Calculated properties

At the MS2 level, cubic Cs<sub>2</sub>AgSbCl<sub>6</sub> shows a hole mass (harmonic mean over directions) of 0.403 m_e.
According to SevenNet-l3i5 (machine-learned potential), face-centered cubic Tc has a longitudinal speed of sound in a polycrystal of 5.742 km/s, a transverse speed of sound in a polycrystal of 2.201 km/s and an elastic Debye temperature of 303.7 K. Experimentally, Tc (A3, P63/mmc) has a Debye temperature of 411 K. Experimentally, Tc (hcp, P63/mmc) has a longitudinal speed of sound of 6220 m/s (polycrystal, 298 K) and a transverse speed of sound of 3270 m/s (polycrystal, 298 K).
At the GGA-PBEsol level, tetragonal ordered Ga<sub>0.5</sub>Al<sub>0.5</sub>P (space group No. 115) (biaxially strained by +3.6% in the (110) plane, cell otherwise fixed) (remark: doubtful) shows a mean in-plane stress, positive in tension of 6.017 GPa.
According to SevenNet-l3i5 (machine-learned potential), rock-salt TiN (space group No. 225) (under uniaxial strain of -1% in the [111] direction) has a volume of 10 Å³/atom. Experimentally, unstrained TiN (Fm-3m) has a volume of 9.49 Å³/atom (diffraction).
At the GGA-PBE level, NaZnF3 (space group Pm-3m) shows an energy of formation of -2.5 eV/atom. In the lab, NaZnF3 (Pnma) shows a formation enthalpy of -1344 kJ/mol (powder, 298 K, solution calorimetry in nitric acid).
According to GGA-PBEsol, rhombohedral GeC (space group No. 166) (under uniaxial strain of +2.4% in the [0001] direction) has a lattice constant a of 3.214 Å, a lattice constant c of 16.76 Å, a density of 5.624 g/cm³, a mean distance to the nearest neighbour of 1.786 Å, a shortest distance from Ge to its first shell of neighbours of 2.000 Å and a longest distance from Ge to its first shell of neighbours of 2.000 Å.
According to r²SCAN, orthorhombic ordered Mo<sub>0.5</sub>W<sub>0.5</sub>Si<sub>2</sub> (space group No. 65) (remark: doubtful) has a density of states within about 0.2 eV of the Fermi level of 0.069 states/eV per atom.
At the r²SCAN level, white tin (Sn) shows a volume of 28 Å³/atom. In the lab, it shows a volume of 27.05 Å³/atom (diffraction).
At the GGA-PBEsol level, cubic mercury lead fluoride (Hg<sub>3</sub>PbF<sub>8</sub>) (space group No. 221) shows a bulk modulus of 96 GPa.
According to CHGNet 0.3.0 (machine-learned potential), trigonal ordered In<sub>0.5</sub>Al<sub>0.5</sub>N (space group No. 156) (-1.2% equibiaxial strain in (10-10)) has an energy relative to the unstrained cell of 3.184 meV/atom and a mean in-plane stress, positive in tension of -3.017 GPa.
At the PBEsol on HSE06 bands + SOC level, MgZnO2 (space group P-4m2) (+1% biaxial strain in the (100) plane) shows an electron mobility at 300 K (mean over directions) of 195.8 cm²/(V s), an electron mobility at 300 K (in the strained plane, on average) of 199.4 cm²/(V s) and an electron mobility at 300 K (normal to the strained plane) of 188.4 cm²/(V s).
According to MACE-MPA-0 (machine-learned potential), cubic lanthanum yttrium nitride (La<sub>3</sub>YN) (space group No. 221) (remark: without LO-TO splitting) has a top optical phonon of 142 cm-1.
At the PET-OMat-S (machine-learned potential) level, AlB2-type TiB<sub>2</sub> (space group No. 191) (remark: without LO-TO splitting) shows a top optical phonon of 884 cm-1.
At the GGA-PBEsol level, trigonal MgGeN<sub>2</sub> (space group No. 156) (-0.8% equibiaxial strain in (0001)) shows a strain normal to the (0001) plane of 0.383 %.
According to PBE+D4, cubic K (space group No. 229) (under uniaxial strain of +1% in the [110] direction) has a density of states within about 0.2 eV of the Fermi level of 0.729 states/eV per atom, a mean Fermi velocity of 8.381 10⁵ m/s, an energy relative to the unstrained cell of -0.378 meV/atom and a uniaxial stress, positive in tension of -0.047 GPa.
At the GGA-PBEsol level, hexagonal LaCl<sub>3</sub> (-4.5% equibiaxial strain in (0001)) shows a lowest optical phonon at the zone centre (negative if imaginary) of 82.96 cm⁻¹, a mean lattice thermal conductivity at 300 K of 2.866 W/(m K), a lattice thermal conductivity across the c axis at 300 K of 2.301 W/(m K), a lattice thermal conductivity along the c axis at 300 K of 3.996 W/(m K) and a mean lattice thermal conductivity at 300 K with a single isotope of each element of 2.890 W/(m K).
According to MACE-MPA-0 (machine-learned potential), orthorhombic CaSTe<sub>4</sub> (space group No. 63) has an energy of formation of -0.4 eV/atom.
According to GGA-PBE, trigonal ordered In<sub>0.5</sub>Ga<sub>0.5</sub>N (space group No. 156) (-1.2% equibiaxial strain in (0001)) has a mean electron mass of 0.06 m_e.
At the GGA-PBE level, B1 SrS shows a hole mass (harmonic mean over directions) of 0.523 m_e.
At the GGA-PBEsol level, 2H-CuScO<sub>2</sub> (space group No. 194) shows a bulk modulus of 150 GPa.
At the GGA-PBEsol level, full-Heusler HfPd<sub>2</sub>In shows a volume of 17 Å³/atom.
At the GGA-PBEsol level, cubic BAs (space group F-43m) (+1.5% biaxial strain in the (001) plane) shows a hole mass (harmonic mean over directions) of 0.220 m_e, an energy relative to the unstrained cell of 5.414 meV/atom and a mean in-plane stress, positive in tension of 4.441 GPa.
At the GGA-PBE level, fcc Ag (-0.75% equibiaxial strain in (001)) shows a density of states within about 0.2 eV of the Fermi level of 0.273 states/eV per atom, a mean Fermi velocity of 13.96 10⁵ m/s, a Drude plasma energy (mean over directions) of 9.016 eV, a Drude plasma energy (in the basal plane) of 9.012 eV, a Drude plasma energy (along c) of 9.023 eV and a resistivity times mean free path, ρλ (mean over directions) of 8.625 10⁻¹⁶ Ω m². When unstrained Ag (Fm-3m) is measured, the plasma energy is 9 eV (approximate, Drude plasma energy), the plasma energy is 9.01 eV (Drude fit by eye to infrared optical constants) and the plasma energy is 9.02 eV (Drude fit to optical data).
According to PET-OMAD-S (machine-learned potential), cubic Rb<sub>4</sub>BrF<sub>3</sub> (space group No. 221) has an elastic Debye temperature of 196.3 K.
According to GGA-PBEsol, defect chalcopyrite HgGa<sub>2</sub>S<sub>4</sub> has a lattice constant a of 5.511 Å, a lattice constant c of 10.23 Å and a density of 5.005 g/cm³. Experimentally, it has a = 5.507, c = 10.23 Å (defect chalcopyrite, 298 K) and a density of 5 g/cm³ (defect chalcopyrite).
According to GGA-PBEsol, fcc Cu (at 1.5 GPa) has a phonon-limited resistivity at 300 K of 2 μΩ cm. As measured, Cu (fcc, Fm-3m) at ambient pressure has a resistivity of 1.75 μΩ cm.
According to LDA, antifluorite Na<sub>2</sub>Se has a volume of 24 Å³/atom. Experimentally, it has a volume of 26.31 Å³/atom (diffraction).
At the LDA level, CsI (space group Fm-3m) shows a bulk modulus of 13 GPa. Experiment gives CsI (Pm-3m) a bulk modulus of 12.5 GPa (piston volume).
According to GGA-PBE, hexagonal ZnS (under uniaxial strain of +1.6% in the [0001] direction) has an energy relative to the unstrained cell of 1.839 meV/atom and a uniaxial stress, positive in tension of 1.879 GPa.
At the GGA-PBE level, AlB2-type ScB<sub>2</sub> (space group No. 191) (at 6 GPa) shows a lowest optical phonon at the zone centre (negative if imaginary) of 433.2 cm⁻¹.
At the LDA level, fluorite-type SiO2 (space group Fm-3m) shows an energy of formation of -2.1 eV/atom. When SiO2 (α-quartz, P3121) is measured, the formation enthalpy is -910.4 kJ/mol (single crystal, 298 K).
According to HSE06@PBE, wurtzite AlN (space group P63mc) (+1% biaxial strain in the (0001) plane) has a computed band gap of 5.3 eV. In the lab, unstrained AlN (P63mc) shows a band gap of 6.0 eV (direct).